DFT results

Heusler TiCo2Al (Fm-3m, #225), +2% uniaxial strain along [110] / SevenNet-l3i5 (machine-learned potential) / cell volume per atom 12.5 Å³/atom
CsNaMoCl6 (P312, #149), +2.4% biaxial strain in the (0001) plane / PBEsol / cell volume per atom 33.8 Å³/atom
LiTlBr2 (Cmcm, #63) / r2SCAN / cell volume per atom 30.0 Å³/atom
In5N3Sb2 (R-3m) / PBEsol / cell volume per atom 18.2 Å³/atom
TaIr (Pnma, #62) / rev-vdW-DF2 / cell volume per atom 16.2 Å³/atom; vs experiment: TaIr (Pmma): volume 15.47 Å³/atom (diffraction)
B2 AuMg (Pm-3m, #221) / HSE12 / cell volume per atom 17.7 Å³/atom; vs experiment: volume 17.48 Å³/atom (diffraction)
zincite (ZnO) / r2SCAN / cell volume per atom 11.9 Å³/atom; vs experiment: volume 11.90 Å³/atom (293 K, diffraction)
La3Y2LuSb3As3 (Cm, #8) / MACE-MPA-0 (machine-learned potential) / cell volume per atom 29.5 Å³/atom